DFT results

Compound	Symmetry	System	Functional	Remark	Result	expt.
TeF4	P212121	-	MACE-MPA-0+D3(BJ) (machine-learned potential)	-	volume 16.1 Å3/atom	volume 16.07 Å³/atom (diffraction)
Co<sub>3</sub>RuSi<sub>8</sub>	Cmmm, no. 65	-	PET-OMat-S (machine-learned potential)	without LO-TO splitting	maximum zone-center phonon frequency (no LO-TO splitting) 346 1/cm	-
ReMo<sub>3</sub>S<sub>8</sub>	Pmm2, no. 25	+1.5% uniaxial strain parallel to [010]	optB88-vdW	-	average DOS within approximately ±0.4 eV of the Fermi level 0.240 states/eV per atom	-
AlYInN<sub>3</sub>	P2<sub>1</sub>, no. 4	-	PBEsol	doubtful	directionally averaged hole effective mass (harmonic mean) 1.905 m₀	-
HgCl	I4/mmm	-	rev-vdW-DF2	-	volume 27.7 Å3/atom	volume 27.35 Å³/atom (diffraction)
Pd<sub>3</sub>Pt<sub>3</sub>La<sub>2</sub>	P-4m2, no. 115	biaxially strained by +2% in the (100) plane, cell otherwise fixed	PBEsol	-	strain-induced change in total energy 13.89 meV/atom; mean in-plane stress (negative in compression) 5.733 GPa	-
Pd<sub>3</sub>Ta	Pm-3m, no. 221	-	PET-OMat-S (machine-learned potential)	-	K<sub>0</sub> 198 GPa	-
TiHfSr<sub>2</sub>O<sub>6</sub>	Fm-3m, no. 225	(001)-plane biaxial strain: +1.6%	PBEsol	-	directionally averaged hole effective mass (harmonic mean) 1.201 m₀; strain-induced change in total energy 7.358 meV/atom; mean in-plane stress (negative in compression) 5.850 GPa	-
TaNbLi<sub>2</sub>O<sub>6</sub>	R-3, no. 148	R-3 chemical order, 100% hetero-pairs	PBEsol	-	directionally averaged hole effective mass (harmonic mean) 1.816 m₀	-
Mo<sub>3</sub>WS<sub>8</sub>	Imm2, no. 44	(010)-plane biaxial strain: -0.5%	vdW-DF-C09	doubtful	CBM effective mass 0.56 m₀	-
ScSb<sub>3</sub>Se<sub>4</sub>Te<sub>2</sub>	R3m, no. 160	+2% uniaxial strain parallel to [0001]	PBE+D3(BJ)	-	CBM effective mass 0.16 m₀	-
Pb2HfTaO6	P4/mmm	-	PBEsol	-	volume 13.6 Å3/atom	-
Hf2CoNi2Si4	Imm2	at 12 GPa	PET-OMat-S (machine-learned potential)	-	volume 13.7 Å3/atom	-
In4PAs3	Pmm2	-	PBE	-	wavenumber of the lowest-lying optical phonon at the Brillouin zone centre (negative if imaginary) 47.30 1/cm	-
wurtzite BeTe	P6<sub>3</sub>mc, no. 186	-	PBE	-	K<sub>0</sub> 57 GPa	BeTe (zinc blende (B3), F-43m): bulk modulus 66.8 GPa (powder, 300 K)
Zr<sub>5</sub>CN<sub>4</sub>	C2/m, no. 12	-	r2SCAN	-	average DOS within approximately ±0.2 eV of the Fermi level 0.290 states/eV per atom	-
LaLuO3	P3m1	-	r2SCAN	-	volume 14.6 Å3/atom	-
Ag<sub>5</sub>Ge<sub>2</sub>	R-3m, no. 166	biaxially strained by +1% in the (10-10) plane, cell otherwise fixed	PBEsol	-	average DOS within approximately ±0.2 eV of the Fermi level 0.317 states/eV per atom; strain-induced change in total energy 1.926 meV/atom; mean in-plane stress (negative in compression) 1.842 GPa	-
SnGe<sub>4</sub>SeTe<sub>4</sub>	Cm, no. 8	-	PBEsol	-	formation energy per atom -0.16 eV per atom	-
Si<sub>2</sub>GeSn	Pmm2, no. 25	shear strain of +1.5% between the [100] and [001] directions	PBEsol	-	strain-induced change in total energy 0.890 meV/atom; shear component of the stress tensor 0.797 GPa	-
Cu2PbSnS5	P3m1	-	rev-vdW-DF2	-	formation energy per atom -0.28 eV per atom	-
Pt6Ge2Si	P-6	-2.4% biaxial strain in the (11-20) plane	r2SCAN	-	volume 15.2 Å3/atom	-
SnCdCu<sub>2</sub>O<sub>4</sub>	C2/m, no. 12	(001)-plane biaxial strain: -2%	PBE	doubtful: the gap is so narrow that the bands may be crossed or inverted	theoretical min. direct gap 0.413 eV	-
SnGe<sub>2</sub>O<sub>6</sub>	C2, no. 5	(010)-plane biaxial strain: +1%	PBEsol	-	a-axis lattice constant 9.187 Å; unit-cell edge length b 4.904 Å; lattice parameter c 5.938 Å; mass density 4.468 g/cm3; mean NN distance 1.789 Å; longest O–neighbour distance in the first coordination sphere 1.952 Å	-